Computed values

Formula  Space group  experiment  Functional  Result
BAlNP  No. 25  -  r²SCAN  cell volume per atom 11.2 A^3/atom
WZ InP  -  InP (F-43m): shear modulus 34.3 GPa (isotropic average of measured elastic constants), Young's modulus 86 GPa  GGA-PBEsol  Hill shear modulus 31.57 GPa; modulus of elasticity (Hill average) 81.75 GPa; C11 111.6 GPa; C12 48.48 GPa; C13 36.93 GPa